Simulation summary

Zr2HgN in Cmcm by r2SCAN meta-GGA -> formation energy -1.15 eV/atom
K2CdSnS4 in I-42m, +1% biaxial strain in the (110) plane by r2SCAN meta-GGA -> theoretical smallest direct gap 2.657 eV
RhCu2In in P4/mmm by MACE-MPA-0 (machine-learned potential) -> lowest optical phonon at the zone centre (negative if imaginary) 104.8 cm⁻¹
Ba2InSbO6 in Fm-3m by HSE06 hybrid DFT -> theoretical smallest direct gap 2.711 eV
Sc4Se3SCl4 in Fmm2 by r2SCAN+D3(BJ) -> volume 24.2 Å³/atom
In3GaPSb3 in R3m by DFT (PBEsol) -> volume 30.7 Å³/atom
LaYNi4In2 in P-6m2 by HSE06 hybrid DFT -> formation energy -0.43 eV/atom
TiGe3C4 in P3m1 by GFN1-xTB (tight binding) -> elastic constant C13 81.41 GPa, elastic constant C33 295.2 GPa, elastic constant C44 59.78 GPa, Poisson's ratio (Hill average) 0.280, longitudinal speed of sound in a polycrystal 7.064 km/s, transverse speed of sound in a polycrystal 3.902 km/s
tantalum diboride in R-3m by WC -> density of states within about 0.2 eV of the Fermi level 0.406 states/eV per atom, mean Fermi velocity 5.673 10⁵ m/s
AlGa2AsO7 in Cm by optB88-vdW -> electron effective mass 0.33 m_e
MoPd4 in I4/m, +3% biaxial strain in the (001) plane, other dimensions held by SevenNet-l3i5 (machine-learned potential) -> energy relative to the unstrained cell 28.02 meV/atom, mean in-plane stress, positive in tension 9.144 GPa
palladium monosilicide in P4/nmm by r2SCAN meta-GGA -> volume 14.2 Å³/atom [observed: PdSi (Pnma): volume 14.51 Å³/atom (diffraction)]
Sr2CaAl in P4mm by vdW-DF (remark: doubtful) -> mean Fermi velocity 3.030 10⁵ m/s
Ti3Ru in Immm, -1% biaxial strain in the (001) plane by DFT (PBEsol) -> density of states within about 0.2 eV of the Fermi level 1.093 states/eV per atom, mean Fermi velocity 2.799 10⁵ m/s, energy relative to the unstrained cell 2.809 meV/atom, mean in-plane stress, positive in tension -2.983 GPa
ordered Ti2Ge0.5Si0.5 in I422 by HSE12 -> theoretical band gap 0.00 eV
Sr2NiP in Amm2 by DFT (PBEsol) -> volume 24.5 Å³/atom
Ta2VMo in Fm-3m by r2SCAN meta-GGA -> lowest optical phonon at the zone centre (negative if imaginary) 148.7 cm⁻¹
Mg2In in I4/mmm by DFT (PBEsol) -> resistivity times mean free path, ρλ (in the basal plane) 8.178 10⁻¹⁶ Ω m², resistivity times mean free path, ρλ (along c) 9.227 10⁻¹⁶ Ω m², Poisson's ratio (Hill average) 0.337, longitudinal speed of sound in a polycrystal 3.957 km/s, transverse speed of sound in a polycrystal 1.963 km/s, elastic Debye temperature 232.0 K
HfRuAl2 in F-43m by r2SCAN meta-GGA -> bulk modulus 168 GPa
K3ZnF6 in P-1, +3% biaxial strain in the (001) plane by DFT (PBEsol) -> energy relative to the unstrained cell 0.948 meV/atom, mean in-plane stress, positive in tension 0.243 GPa
KHBr2 in I4/mcm by r2SCAN meta-GGA -> hole mass (harmonic mean over directions) 1.069 m_e
SrMg4S5 in C2/m by r2SCAN meta-GGA -> theoretical band gap 3.67 eV
VNi in Pm-3m by HSE06 hybrid DFT (remark: doubtful; without LO-TO splitting) -> highest zone-center phonon 286 cm-1
Sc2AgGa3 in Pmm2, at 12 GPa by r2SCAN meta-GGA -> change in volume -10.10 %
Cu3In2FeS6 in C2 by HSE06 hybrid DFT (remark: not the ground state) -> magnetic moment 0.42 μB/atom
Ta2NbV3C3 in P3m1 by PET-OMat-S (machine-learned potential) -> volume 12.5 Å³/atom
BaAg2TiF8 in P2/m by PET-MAD-S 1.6 (machine-learned potential) -> formation energy -2.98 eV/atom
Ge3Si in R-3m by PET-OMat-S (machine-learned potential) -> formation energy 0.01 eV/atom
TaWTiC3 in R3 by DFT (PBEsol) -> density of states within about 0.2 eV of the Fermi level 0.886 states/eV per atom, shear modulus (Hill average) 135.9 GPa, Young's modulus (Hill average) 354.4 GPa, elastic constant C11 497.4 GPa, elastic constant C12 195.5 GPa, elastic constant C13 151.3 GPa
Fe5Al4Si in P4/mmm, -3% biaxial strain in the (110) plane by TM -> density of states within about 0.2 eV of the Fermi level 0.898 states/eV per atom, spin polarisation near the Fermi level -63.84 %, largest spin moment on one atom 0.724 μB
Na2CdOTe in P4/mmm by evGW0@r2SCAN -> onset of strong absorption (10 per μm) 2.220 eV, reflectance at 589 nm 22.79 %, refractive index at 589 nm 2.753, extinction coefficient at 589 nm 0.422, refractive index at 193 nm 2.097, extinction coefficient at 193 nm 1.635
Ag2Ru5 in I4/mmm by MACE-MPA-0 (machine-learned potential) (remark: without LO-TO splitting) -> highest zone-center phonon 185 cm-1